Relaxed structures from a DFT study of interstitial Ti in HfO2 (P42/nmc)

They can include metastable forms and reference structures, such as a clean host or a free molecule. Learned potentials proposed many of the starting structures, and made any amorphous part.

A periodic cell (Hf20O40Ti, charge +3, atomic moments summing to 0.9 μB), relaxed in r2SCAN with forces of up to 0.18 eV/Å left:
61
Lattice="3.5764 7.1528 -5.2019 3.5764 7.1528 5.2019 7.1528 -3.5764 -5.2019" pbc="T T T"
O 9.81 2.741 -8.028
O 8.022 4.488 -7.543
Hf 9.892 4.451 -6.573
Hf 6.278 4.527 -6.443
O 6.244 2.655 -5.473
O 9.856 2.708 -5.473
O 6.257 6.449 -5.527
O 13.472 9.77 -5.469
O 9.841 6.212 -5.42
O 8.11 0.918 -4.986
O 4.557 4.433 -5.014
O 7.99 4.443 -4.989
O 11.531 8.1 -4.94
O 8.119 8.043 -4.741
Hf 8.05 2.681 -3.956
Hf 7.876 -0.744 -3.886
Hf 4.56 2.684 -3.91
Hf 4.321 6.087 -3.924
Hf 8.223 6.105 -3.889
Hf 11.623 6.346 -3.903
Ti 6.263 8.045 -3.907
Hf 11.624 9.835 -3.857
Hf 8.2 10.008 -3.926
O 6.259 6.189 -3.073
O 6.263 9.901 -3.072
O 2.697 2.637 -2.937
O 9.784 2.587 -2.872
O 6.314 2.776 -2.873
O 6.222 -0.979 -2.799
O 9.874 6.342 -2.799
O 9.862 9.773 -2.827
O 4.427 4.468 -2.393
O 8.094 11.625 -2.393
O 7.984 0.836 -2.342
O 4.571 0.933 -2.342
O 8.115 4.526 -2.345
O 7.857 8.039 -2.286
O 11.652 8.029 -2.339
O 4.662 8.051 -2.287
Hf 2.684 0.893 -1.652
Hf 6.252 4.459 -1.405
Hf 9.778 8.065 -1.372
Hf 6.271 11.635 -1.405
Hf 6.272 0.884 -1.207
Hf 2.667 4.412 -1.24
Hf 9.825 4.479 -1.207
Hf 6.259 8.048 -0.961
O 2.696 2.49 -0.325
O 6.204 2.747 -0.268
O 6.3 6.161 -0.271
O 6.223 9.933 -0.27
O 9.835 6.303 -0.217
O 4.389 4.508 0.188
O 8.142 4.417 0.26
O 8.004 8.034 0.324
O 4.518 8.059 0.326
O 0.831 0.897 0.46
Hf 8.051 6.171 1.298
Hf 4.385 6.255 1.292
O 6.248 6.303 2.265
O 4.375 8.008 2.862

A periodic cell (Hf20O40Ti, charge +1, net moment 1 μB), relaxed in HSE06 with forces of up to 0.16 eV/Å left:
61
Lattice="3.5764 7.1528 -5.2019 3.5764 7.1528 5.2019 7.1528 -3.5764 -5.2019" pbc="T T T"
O 9.803 2.753 -8.043
O 8.013 4.498 -7.548
Hf 9.873 4.449 -6.59
Hf 6.282 4.505 -6.423
O 6.234 2.645 -5.468
O 9.866 2.718 -5.47
O 6.257 6.379 -5.453
O 13.413 9.757 -5.469
O 9.859 6.176 -5.414
O 8.12 0.926 -4.973
O 4.533 4.443 -5.019
O 7.979 4.435 -4.973
O 8.176 8.035 -4.877
O 11.514 8.059 -4.93
Hf 7.945 -0.784 -3.885
Hf 4.507 2.691 -3.915
Hf 8.05 2.681 -3.909
Hf 8.154 6.147 -3.887
Hf 4.363 6.154 -3.93
Hf 11.614 6.292 -3.901
Ti 6.26 8.046 -3.907
Hf 11.624 9.835 -3.908
Hf 8.161 9.941 -3.93
O 2.679 2.607 -2.887
O 9.825 2.569 -2.883
O 6.273 2.794 -2.883
O 6.251 6.131 -2.934
O 6.272 9.961 -2.934
O 6.234 -0.955 -2.794
O 9.863 6.32 -2.794
O 9.871 9.765 -2.839
O 4.547 0.93 -2.365
O 4.39 4.45 -2.401
O 7.926 8.042 -2.361
O 4.594 8.051 -2.362
O 8.132 11.644 -2.4
O 7.972 0.894 -2.344
O 8.126 4.469 -2.345
O 11.663 8.019 -2.345
Hf 2.685 0.892 -1.547
Hf 6.239 4.484 -1.424
Hf 9.801 8.067 -1.389
Hf 6.283 11.608 -1.427
Hf 6.245 0.871 -1.183
Hf 2.665 4.432 -1.218
Hf 9.852 4.491 -1.185
Hf 6.26 8.047 -1.062
O 6.263 2.758 -0.268
O 2.691 2.558 -0.25
O 6.297 6.184 -0.247
O 9.817 6.34 -0.212
O 6.226 9.909 -0.245
O 4.412 4.496 0.183
O 0.77 0.904 0.322
O 8.161 4.459 0.27
O 4.547 8.042 0.277
O 7.974 8.051 0.276
Hf 4.438 6.247 1.285
Hf 8.058 6.224 1.303
O 6.264 6.333 2.314
O 4.399 8.011 2.836

A periodic cell (Hf20O40Ti), relaxed in HSE06 with forces of up to 0.24 eV/Å left:
61
Lattice="3.5764 7.1528 -5.2019 3.5764 7.1528 5.2019 7.1528 -3.5764 -5.2019" pbc="T T T"
O 9.797 2.745 -8.052
O 8.015 4.494 -7.539
Hf 9.866 4.452 -6.591
Hf 6.281 4.498 -6.422
O 6.238 2.647 -5.477
O 9.862 2.715 -5.479
O 13.407 9.764 -5.473
O 9.843 6.185 -5.429
O 6.258 6.331 -5.405
O 8.111 0.933 -4.965
O 4.514 4.432 -5.008
O 7.987 4.429 -4.965
O 8.15 8.039 -4.947
O 11.519 8.048 -4.925
Hf 7.955 -0.8 -3.89
Hf 4.482 2.67 -3.913
Hf 8.049 2.681 -3.899
Hf 4.379 6.165 -3.925
Hf 8.144 6.162 -3.892
Hf 11.635 6.268 -3.902
Ti 6.261 8.045 -3.907
Hf 11.623 9.836 -3.916
Hf 8.146 9.93 -3.925
O 2.679 2.628 -2.852
O 9.837 2.574 -2.888
O 6.261 2.788 -2.887
O 6.254 6.157 -2.864
O 6.268 9.932 -2.862
O 6.222 -0.935 -2.807
O 9.874 6.3 -2.806
O 9.877 9.771 -2.848
O 4.527 0.931 -2.382
O 4.398 4.464 -2.386
O 7.974 8.041 -2.408
O 4.547 8.051 -2.41
O 8.124 11.627 -2.385
O 7.979 0.9 -2.341
O 8.119 4.463 -2.341
O 11.662 8.022 -2.336
Hf 2.684 0.893 -1.444
Hf 6.239 4.5 -1.405
Hf 9.809 8.065 -1.39
Hf 6.282 11.592 -1.409
Hf 6.23 0.872 -1.202
Hf 2.666 4.439 -1.217
Hf 9.867 4.491 -1.204
Hf 6.261 8.048 -1.165
O 6.268 2.751 -0.271
O 2.691 2.606 -0.201
O 6.299 6.204 -0.229
O 9.833 6.332 -0.227
O 6.224 9.891 -0.227
O 4.433 4.508 0.194
O 4.524 8.042 0.241
O 7.996 8.052 0.242
O 0.797 0.9 0.251
O 8.155 4.47 0.275
Hf 8.037 6.248 1.301
Hf 4.462 6.269 1.287
O 6.265 6.312 2.349
O 4.418 8.009 2.818

A periodic cell (Hf20O40Ti, charge +2), relaxed in HSE06 with forces of up to 0.18 eV/Å left:
61
Lattice="3.5764 7.1528 -5.2019 3.5764 7.1528 5.2019 7.1528 -3.5764 -5.2019" pbc="T T T"
O 9.813 2.754 -8.024
O 8.018 4.494 -7.555
Hf 9.893 4.445 -6.582
Hf 6.283 4.531 -6.429
O 6.238 2.653 -5.463
O 9.863 2.709 -5.465
O 6.269 6.478 -5.486
O 13.431 9.744 -5.464
O 9.871 6.18 -5.404
O 8.121 0.915 -4.992
O 7.982 4.446 -4.996
O 4.581 4.465 -5.029
O 11.507 8.082 -4.933
O 8.205 8.038 -4.784
Hf 7.933 -0.772 -3.888
Hf 4.542 2.722 -3.921
Hf 8.051 2.682 -3.938
Hf 4.352 6.144 -3.925
Hf 8.166 6.133 -3.892
Hf 11.587 6.328 -3.893
Ti 6.261 8.044 -3.907
Hf 11.623 9.837 -3.879
Hf 8.171 9.952 -3.927
O 6.257 6.1 -3.027
O 6.266 9.987 -3.024
O 2.683 2.619 -2.915
O 9.803 2.559 -2.88
O 6.296 2.802 -2.88
O 6.255 -1.006 -2.785
O 9.842 6.367 -2.783
O 9.859 9.762 -2.82
O 4.58 0.918 -2.368
O 4.394 4.44 -2.41
O 8.142 4.484 -2.352
O 8.128 11.653 -2.409
O 7.956 0.877 -2.349
O 4.693 8.034 -2.329
O 11.656 8.021 -2.349
O 7.826 8.053 -2.328
Hf 2.685 0.892 -1.667
Hf 6.252 4.475 -1.444
Hf 9.776 8.071 -1.384
Hf 6.271 11.62 -1.444
Hf 6.254 0.886 -1.164
Hf 2.664 4.407 -1.225
Hf 9.843 4.479 -1.166
Hf 6.258 8.048 -0.941
O 2.682 2.458 -0.281
O 6.245 2.773 -0.263
O 6.286 6.153 -0.246
O 9.805 6.337 -0.202
O 6.235 9.942 -0.243
O 4.365 4.475 0.174
O 8.166 4.438 0.265
O 4.537 8.046 0.308
O 7.984 8.049 0.306
O 0.743 0.901 0.414
Hf 4.403 6.218 1.277
Hf 8.086 6.19 1.309
O 6.26 6.323 2.284
O 4.366 8.021 2.836

A periodic cell (Hf20O40Ti, charge +4), relaxed in DD-RSH-CAM with forces of up to 0.15 eV/Å left:
61
Lattice="3.5764 7.1528 -5.2019 3.5764 7.1528 5.2019 7.1528 -3.5764 -5.2019" pbc="T T T"
O 10.001 2.669 -7.955
O 8.156 4.425 -7.484
Hf 9.906 4.449 -6.515
Hf 6.264 4.473 -6.529
O 6.331 2.61 -5.714
O 6.205 6.335 -5.711
O 9.826 2.691 -5.362
O 9.88 6.224 -5.398
O 13.435 9.827 -5.361
O 8.071 0.808 -5.015
O 8.201 8.101 -4.993
O 11.516 8.114 -4.977
O 4.611 4.453 -4.926
O 7.931 4.49 -4.941
Hf 8.039 2.61 -4.074
Hf 4.489 6.337 -4.073
Hf 4.274 2.677 -3.956
Hf 8.251 6.263 -3.963
Hf 11.625 6.263 -4.016
Hf 8.053 -0.891 -3.823
Hf 4.685 -0.775 -3.803
Hf 7.843 9.715 -3.803
Hf 11.884 9.769 -3.776
O 9.829 10.229 -3.279
O 6.22 2.638 -3.14
O 6.309 6.299 -3.142
O 2.539 2.639 -2.776
O 9.678 2.69 -2.753
O 9.98 6.301 -2.777
O 6.335 -0.845 -2.703
O 6.192 9.791 -2.701
O 8.208 4.619 -2.46
O 4.423 0.846 -2.388
O 8.023 0.913 -2.396
O 4.316 4.307 -2.445
O 4.504 8.027 -2.394
O 8.103 8.099 -2.388
O 11.62 8.241 -2.353
O 7.95 11.678 -2.271
Hf 6.261 4.471 -2.149
Hf 2.663 1.016 -1.28
Hf 6.267 0.952 -1.296
Hf 2.663 4.48 -1.27
Hf 9.858 4.462 -1.271
Hf 9.86 7.928 -1.28
Hf 6.259 7.996 -1.29
Hf 6.193 11.649 -1.315
O 6.293 3.014 -0.64
O 6.235 5.929 -0.642
O 6.227 9.876 -0.192
O 2.743 2.687 -0.124
O 9.784 6.255 -0.127
O 0.88 0.983 0.188
O 4.591 7.986 0.229
O 7.905 7.995 0.208
O 4.378 4.465 0.416
O 8.15 4.478 0.408
Ti 6.261 4.471 0.592
Hf 4.221 6.327 1.43
O 6.275 5.868 1.921
O 4.479 7.849 2.854

A periodic cell (Hf20O40Ti, charge +3, net moment 1 μB), relaxed in DD-RSH-CAM with forces of up to 0.18 eV/Å left:
61
Lattice="3.5764 7.1528 -5.2019 3.5764 7.1528 5.2019 7.1528 -3.5764 -5.2019" pbc="T T T"
O 9.815 2.663 -7.958
O 7.982 4.39 -7.523
Hf 9.784 4.447 -6.497
Hf 6.231 4.471 -6.464
O 6.09 6.377 -5.677
O 6.279 2.637 -5.386
O 9.774 2.671 -5.388
O 13.477 9.804 -5.376
O 9.847 6.209 -5.335
O 4.458 4.371 -5.002
O 11.578 8.104 -4.952
O 8.101 0.814 -4.929
O 7.95 4.493 -4.926
O 8.101 7.968 -4.815
Ti 6.237 8.02 -4.412
Hf 8.028 2.652 -3.99
Hf 11.66 6.262 -4.042
Hf 4.607 2.617 -3.881
Hf 4.3 6.043 -3.894
Hf 8.182 9.996 -3.891
Hf 11.605 9.809 -3.765
Hf 7.756 -0.838 -3.73
Hf 8.298 6.145 -3.732
O 6.207 6.5 -3.143
O 6.272 9.541 -3.147
O 2.688 2.639 -3.033
O 9.696 2.613 -2.773
O 6.358 2.695 -2.773
O 9.82 9.799 -2.755
O 6.05 -0.928 -2.726
O 10.002 6.24 -2.725
O 4.555 0.973 -2.406
O 4.495 4.478 -2.397
O 7.984 11.559 -2.394
O 8.002 0.695 -2.306
O 8.051 4.616 -2.302
O 8.095 7.885 -2.272
O 11.654 8.07 -2.325
O 4.384 8.162 -2.272
Hf 2.662 0.865 -1.802
Hf 2.673 4.413 -1.26
Hf 6.26 4.368 -1.274
Hf 6.238 8.019 -1.304
Hf 9.852 8.016 -1.298
Hf 6.216 11.669 -1.278
Hf 6.236 0.843 -1.216
Hf 9.817 4.466 -1.216
O 2.808 2.506 -0.478
O 6.373 6.187 -0.428
O 6.098 9.852 -0.43
O 6.152 2.657 -0.175
O 9.781 6.254 -0.133
O 4.439 4.512 0.2
O 8.05 4.36 0.251
O 4.513 7.975 0.257
O 7.956 8.063 0.257
O 0.796 0.918 0.385
Hf 7.967 6.202 1.162
Hf 4.294 6.265 1.319
O 6.211 6.244 2.172
O 4.345 7.912 2.797

A periodic cell (Hf20O40Ti, charge +1, net moment 1 μB), relaxed in DD-RSH-CAM with forces of up to 0.16 eV/Å left:
61
Lattice="3.5764 7.1528 -5.2019 3.5764 7.1528 5.2019 7.1528 -3.5764 -5.2019" pbc="T T T"
O 9.804 2.755 -8.049
O 8.012 4.499 -7.543
Hf 9.871 4.45 -6.59
Hf 6.282 4.503 -6.422
O 6.233 2.644 -5.472
O 9.867 2.719 -5.474
O 6.257 6.38 -5.46
O 13.415 9.757 -5.473
O 9.858 6.176 -5.417
O 8.122 0.926 -4.967
O 4.534 4.444 -5.014
O 7.977 4.436 -4.968
O 8.176 8.035 -4.871
O 11.512 8.058 -4.925
Hf 7.946 -0.785 -3.885
Hf 4.507 2.691 -3.914
Hf 8.05 2.681 -3.909
Hf 8.153 6.148 -3.887
Hf 4.365 6.155 -3.93
Hf 11.614 6.292 -3.901
Ti 6.26 8.046 -3.907
Hf 11.624 9.835 -3.908
Hf 8.16 9.939 -3.93
O 2.679 2.604 -2.891
O 9.826 2.568 -2.888
O 6.273 2.796 -2.888
O 6.251 6.131 -2.94
O 6.272 9.96 -2.939
O 6.234 -0.956 -2.8
O 9.862 6.321 -2.799
O 9.871 9.763 -2.844
O 4.546 0.929 -2.361
O 4.39 4.45 -2.397
O 7.925 8.042 -2.354
O 4.595 8.052 -2.355
O 8.132 11.643 -2.396
O 7.971 0.893 -2.34
O 8.127 4.47 -2.341
O 11.665 8.018 -2.341
Hf 2.685 0.892 -1.549
Hf 6.239 4.484 -1.426
Hf 9.803 8.067 -1.39
Hf 6.282 11.608 -1.429
Hf 6.245 0.872 -1.181
Hf 2.665 4.434 -1.217
Hf 9.852 4.49 -1.182
Hf 6.26 8.047 -1.059
O 2.691 2.556 -0.256
O 6.261 2.759 -0.272
O 6.297 6.185 -0.252
O 6.226 9.908 -0.25
O 9.817 6.34 -0.215
O 4.411 4.496 0.188
O 0.77 0.904 0.328
O 8.162 4.459 0.275
O 4.551 8.042 0.281
O 7.971 8.051 0.281
Hf 4.438 6.247 1.285
Hf 8.058 6.224 1.302
O 6.265 6.337 2.31
O 4.399 8.011 2.841

A periodic cell (Hf20O40Ti), relaxed in DD-RSH-CAM with forces of up to 0.23 eV/Å left:
61
Lattice="3.5764 7.1528 -5.2019 3.5764 7.1528 5.2019 7.1528 -3.5764 -5.2019" pbc="T T T"
O 9.798 2.747 -8.058
O 8.014 4.495 -7.535
Hf 9.865 4.452 -6.592
Hf 6.281 4.497 -6.421
O 6.238 2.646 -5.481
O 9.863 2.716 -5.484
O 13.408 9.763 -5.477
O 9.842 6.184 -5.433
O 6.257 6.331 -5.409
O 8.113 0.933 -4.959
O 4.514 4.432 -5.003
O 7.985 4.429 -4.959
O 8.15 8.039 -4.942
O 11.517 8.048 -4.92
Hf 7.957 -0.801 -3.891
Hf 4.482 2.67 -3.913
Hf 8.049 2.681 -3.899
Hf 4.381 6.166 -3.925
Hf 8.143 6.164 -3.892
Hf 11.635 6.268 -3.902
Ti 6.261 8.045 -3.907
Hf 11.623 9.836 -3.916
Hf 8.144 9.928 -3.924
O 2.678 2.626 -2.856
O 9.837 2.573 -2.893
O 6.261 2.79 -2.892
O 6.254 6.158 -2.869
O 9.877 9.77 -2.853
O 6.268 9.931 -2.867
O 6.223 -0.935 -2.812
O 9.874 6.301 -2.811
O 4.527 0.931 -2.377
O 4.398 4.465 -2.382
O 7.974 8.041 -2.404
O 4.547 8.052 -2.406
O 8.124 11.626 -2.381
O 7.978 0.898 -2.337
O 8.12 4.465 -2.337
O 11.663 8.021 -2.332
Hf 2.684 0.893 -1.443
Hf 6.24 4.501 -1.407
Hf 9.81 8.065 -1.391
Hf 6.281 11.591 -1.411
Hf 6.229 0.872 -1.2
Hf 2.666 4.44 -1.216
Hf 9.868 4.491 -1.202
Hf 6.261 8.048 -1.165
O 6.267 2.752 -0.275
O 2.691 2.606 -0.205
O 6.299 6.204 -0.235
O 9.834 6.332 -0.231
O 6.224 9.891 -0.232
O 4.432 4.508 0.2
O 4.526 8.042 0.245
O 7.995 8.052 0.247
O 0.798 0.9 0.256
O 8.157 4.47 0.28
Hf 8.037 6.248 1.3
Hf 4.462 6.269 1.287
O 6.265 6.314 2.344
O 4.418 8.009 2.823

A periodic cell (Hf20O40Ti, charge +2), relaxed in DD-RSH-CAM:
61
Lattice="3.5764 7.1528 -5.2019 3.5764 7.1528 5.2019 7.1528 -3.5764 -5.2019" pbc="T T T"
O 9.814 2.758 -8.028
O 8.015 4.494 -7.548
Hf 9.893 4.449 -6.586
Hf 6.279 4.529 -6.429
O 6.238 2.651 -5.469
O 9.863 2.712 -5.47
O 6.27 6.481 -5.492
O 13.434 9.748 -5.466
O 9.869 6.181 -5.407
O 8.125 0.915 -4.987
O 7.979 4.447 -4.992
O 4.583 4.464 -5.022
O 11.503 8.08 -4.926
O 8.203 8.038 -4.783
Hf 7.932 -0.773 -3.885
Hf 4.54 2.72 -3.921
Hf 8.049 2.681 -3.934
Hf 4.351 6.144 -3.925
Hf 8.167 6.135 -3.888
Hf 11.59 6.327 -3.891
Ti 6.263 8.045 -3.906
Hf 11.625 9.836 -3.879
Hf 8.168 9.949 -3.926
O 6.256 6.103 -3.031
O 6.265 9.986 -3.027
O 2.684 2.617 -2.919
O 9.805 2.557 -2.888
O 6.293 2.805 -2.887
O 6.254 -1.007 -2.791
O 9.843 6.369 -2.791
O 9.858 9.758 -2.826
O 4.581 0.917 -2.36
O 4.396 4.442 -2.405
O 8.14 4.486 -2.35
O 8.126 11.651 -2.407
O 7.96 0.875 -2.347
O 4.697 8.034 -2.322
O 11.657 8.022 -2.343
O 7.824 8.053 -2.321
Hf 2.684 0.893 -1.676
Hf 6.255 4.471 -1.446
Hf 9.777 8.066 -1.385
Hf 6.269 11.624 -1.444
Hf 6.261 0.886 -1.165
Hf 2.665 4.408 -1.228
Hf 9.838 4.479 -1.166
Hf 6.26 8.048 -0.936
O 2.682 2.456 -0.288
O 6.241 2.77 -0.264
O 6.285 6.151 -0.252
O 9.807 6.336 -0.205
O 6.235 9.944 -0.249
O 4.362 4.476 0.18
O 8.168 4.438 0.273
O 4.539 8.046 0.311
O 7.982 8.049 0.31
O 0.746 0.901 0.417
Hf 4.406 6.221 1.28
Hf 8.086 6.192 1.308
O 6.261 6.325 2.28
O 4.364 8.022 2.843

A periodic cell (Hf20O40Ti, charge +2, net moment 2 μB), relaxed in DD-RSH-CAM:
61
Lattice="3.5764 7.1528 -5.2019 3.5764 7.1528 5.2019 7.1528 -3.5764 -5.2019" pbc="T T T"
O 9.799 2.742 -8.04
O 8.011 4.491 -7.55
Hf 9.869 4.451 -6.588
Hf 6.278 4.503 -6.427
O 6.241 2.645 -5.467
O 9.86 2.718 -5.467
O 6.264 6.38 -5.475
O 13.446 9.75 -5.458
O 9.834 6.188 -5.409
O 8.11 0.929 -4.976
O 4.541 4.427 -5.012
O 7.992 4.432 -4.978
O 11.508 8.071 -4.939
O 8.15 8.043 -4.845
Hf 7.893 -0.75 -3.884
Hf 4.521 2.674 -3.912
Hf 8.049 2.681 -3.917
Hf 4.326 6.103 -3.928
Hf 8.205 6.112 -3.886
Hf 11.634 6.307 -3.901
Ti 6.262 8.046 -3.906
Hf 11.625 9.835 -3.897
Hf 8.194 9.99 -3.929
O 6.259 6.157 -2.97
O 6.263 9.933 -2.966
O 2.691 2.607 -2.898
O 9.814 2.563 -2.874
O 6.284 2.8 -2.874
O 6.217 -0.964 -2.801
O 9.88 6.327 -2.801
O 9.874 9.774 -2.837
O 4.549 0.928 -2.355
O 7.963 0.861 -2.355
O 4.403 4.475 -2.404
O 8.136 4.501 -2.357
O 8.119 11.618 -2.405
O 4.595 8.043 -2.34
O 7.926 8.046 -2.339
O 11.662 8.025 -2.346
Hf 2.684 0.893 -1.557
Hf 6.256 4.494 -1.438
Hf 9.802 8.064 -1.386
Hf 6.268 11.6 -1.437
Hf 6.237 0.887 -1.173
Hf 2.667 4.435 -1.225
Hf 9.861 4.477 -1.173
Hf 6.26 8.048 -1.054
O 2.687 2.559 -0.271
O 6.229 2.767 -0.256
O 6.296 6.183 -0.257
O 6.225 9.912 -0.255
O 9.842 6.328 -0.207
O 4.404 4.513 0.19
O 8.165 4.447 0.261
O 7.974 8.041 0.288
O 4.548 8.054 0.289
O 0.798 0.896 0.356
Hf 8.04 6.21 1.3
Hf 4.424 6.267 1.289
O 6.254 6.334 2.302
O 4.396 8.011 2.847

A periodic cell (Hf20O40Ti, charge +4), relaxed in HSE06:
61
Lattice="3.5764 7.1528 -5.2019 3.5764 7.1528 5.2019 7.1528 -3.5764 -5.2019" pbc="T T T"
O 9.768 2.635 -7.898
O 8.027 4.49 -7.604
Hf 6.268 4.532 -6.501
Hf 9.771 4.495 -6.518
O 6.293 6.585 -5.836
O 6.304 2.648 -5.398
O 9.803 2.722 -5.394
O 9.859 6.249 -5.361
O 13.471 9.839 -5.323
O 8.167 0.834 -4.977
O 4.624 4.526 -4.998
O 7.938 4.537 -4.982
O 11.609 8.135 -5.019
O 8.153 8.053 -4.804
Ti 6.262 8.047 -4.604
Hf 11.644 6.337 -4.072
Hf 4.672 2.688 -3.964
Hf 8.049 2.687 -4.014
Hf 7.796 -0.823 -3.774
Hf 4.265 6.138 -3.802
Hf 8.308 6.191 -3.777
Hf 11.629 9.838 -3.826
Hf 8.262 9.954 -3.804
O 6.253 6.642 -3.269
O 6.275 9.455 -3.27
O 2.733 2.731 -3.134
O 9.693 2.643 -2.772
O 6.403 2.721 -2.774
O 6.101 -0.882 -2.749
O 10.002 6.242 -2.749
O 9.911 9.886 -2.699
O 4.63 1.04 -2.463
O 4.527 4.519 -2.392
O 8.042 4.662 -2.356
O 11.653 8.025 -2.401
O 7.998 11.578 -2.393
O 8.058 0.698 -2.35
O 8.155 8.001 -2.289
O 4.375 8.099 -2.279
Hf 2.686 0.895 -2.144
Hf 6.282 0.888 -1.272
Hf 2.681 4.415 -1.293
Hf 6.283 4.352 -1.279
Hf 9.816 4.478 -1.271
Hf 6.264 8.049 -1.327
Hf 9.905 8.025 -1.313
Hf 6.241 11.744 -1.279
O 2.656 2.358 -0.635
O 6.327 6.186 -0.505
O 6.21 9.911 -0.502
O 9.825 6.269 -0.159
O 6.209 2.68 -0.124
O 4.329 4.418 0.203
O 8.071 4.386 0.183
O 4.614 8.029 0.274
O 7.929 8.067 0.258
O 0.798 0.89 0.407
Hf 8.037 6.188 1.129
Hf 4.276 6.253 1.245
O 6.219 6.207 2.07
O 4.319 7.887 2.754

A periodic cell (Hf20O40Ti, charge +4), relaxed in DD-RSH-CAM with forces of up to 0.27 eV/Å left:
61
Lattice="3.5764 7.1528 -5.2019 3.5764 7.1528 5.2019 7.1528 -3.5764 -5.2019" pbc="T T T"
O 9.758 2.631 -7.904
O 8.018 4.491 -7.599
Hf 6.266 4.527 -6.491
Hf 9.765 4.492 -6.518
O 6.284 6.594 -5.839
O 6.293 2.644 -5.395
O 9.79 2.717 -5.399
O 9.845 6.25 -5.362
O 13.463 9.836 -5.328
O 8.149 0.829 -4.978
O 4.612 4.521 -4.994
O 7.933 4.531 -4.972
O 11.596 8.131 -5.016
O 8.133 8.052 -4.781
Ti 6.255 8.046 -4.607
Hf 11.634 6.328 -4.074
Hf 4.665 2.681 -3.959
Hf 8.045 2.677 -4.016
Hf 7.785 -0.824 -3.773
Hf 4.251 6.141 -3.805
Hf 8.297 6.189 -3.771
Hf 11.618 9.835 -3.825
Hf 8.255 9.955 -3.802
O 6.24 6.649 -3.284
O 6.266 9.442 -3.284
O 2.721 2.727 -3.14
O 6.091 -0.878 -2.751
O 9.691 2.639 -2.78
O 6.4 2.729 -2.778
O 9.993 6.248 -2.752
O 9.902 9.883 -2.699
O 4.622 1.056 -2.445
O 4.518 4.516 -2.39
O 11.643 8.028 -2.398
O 7.994 11.573 -2.387
O 8.044 0.702 -2.349
O 8.043 4.665 -2.344
O 8.144 7.992 -2.273
O 4.363 8.094 -2.282
Hf 2.68 0.892 -2.152
Hf 6.27 0.89 -1.27
Hf 6.281 4.347 -1.278
Hf 2.669 4.408 -1.295
Hf 9.819 4.471 -1.27
Hf 6.256 8.046 -1.325
Hf 9.896 8.023 -1.316
Hf 6.231 11.744 -1.28
O 2.648 2.345 -0.636
O 6.312 6.18 -0.512
O 6.186 9.912 -0.514
O 9.813 6.264 -0.161
O 6.198 2.679 -0.123
O 4.316 4.415 0.208
O 8.063 4.384 0.186
O 4.586 8.029 0.261
O 7.905 8.063 0.277
O 0.796 0.89 0.414
Hf 8.027 6.183 1.128
Hf 4.269 6.257 1.237
O 6.209 6.217 2.059
O 4.313 7.898 2.742

A periodic cell (Hf20O40Ti, charge +3, atomic moments summing to 0.9 μB), relaxed in r2SCAN with forces of up to 0.10 eV/Å left:
61
Lattice="3.5764 7.1528 -5.2019 3.5764 7.1528 5.2019 7.1528 -3.5764 -5.2019" pbc="T T T"
O 10.011 2.665 -7.94
O 8.093 4.31 -7.465
Hf 6.24 4.443 -6.508
Hf 9.852 4.438 -6.503
O 6.377 2.612 -5.642
O 6.092 6.274 -5.644
O 9.781 2.68 -5.35
O 9.857 6.21 -5.403
O 13.424 9.783 -5.35
O 8.027 7.934 -4.994
O 8.047 0.782 -4.939
O 4.516 4.399 -4.932
O 7.951 4.487 -4.931
O 11.526 8.068 -4.913
Hf 7.964 2.625 -4.041
Hf 11.604 6.228 -3.993
Hf 4.513 6.264 -4.042
Hf 4.29 2.693 -3.881
Hf 8.188 6.191 -3.879
Hf 7.878 9.607 -3.901
Hf 8.031 -0.921 -3.766
Hf 11.881 9.714 -3.733
O 9.785 10.064 -3.144
O 6.208 2.658 -3.04
O 6.269 6.224 -3.042
O 6.243 -0.933 -2.77
O 2.538 2.608 -2.785
O 9.941 6.275 -2.784
O 6.24 9.819 -2.77
O 9.616 2.646 -2.737
O 4.406 0.823 -2.384
O 4.344 4.332 -2.391
O 8.132 4.553 -2.392
O 8.074 8.06 -2.385
O 7.979 0.811 -2.307
O 4.503 8.073 -2.311
O 11.632 8.203 -2.287
O 7.962 11.74 -2.263
Hf 6.238 4.442 -1.797
Hf 2.64 0.94 -1.278
Hf 6.227 0.891 -1.264
Hf 9.838 7.946 -1.277
Hf 6.253 7.992 -1.264
Hf 6.206 11.6 -1.297
Hf 9.81 4.422 -1.214
Hf 2.667 4.466 -1.213
O 6.081 2.788 -0.478
O 6.394 6.095 -0.482
O 2.756 2.652 -0.188
O 9.72 6.234 -0.188
O 6.196 9.825 -0.202
O 8.022 8.1 0.21
O 0.851 0.953 0.262
O 4.526 7.968 0.284
O 8.109 4.386 0.389
O 4.366 4.499 0.389
Ti 6.238 4.444 0.798
Hf 8.179 6.426 1.305
Hf 4.17 6.322 1.471
O 6.268 5.979 2.055
O 4.422 7.838 2.912
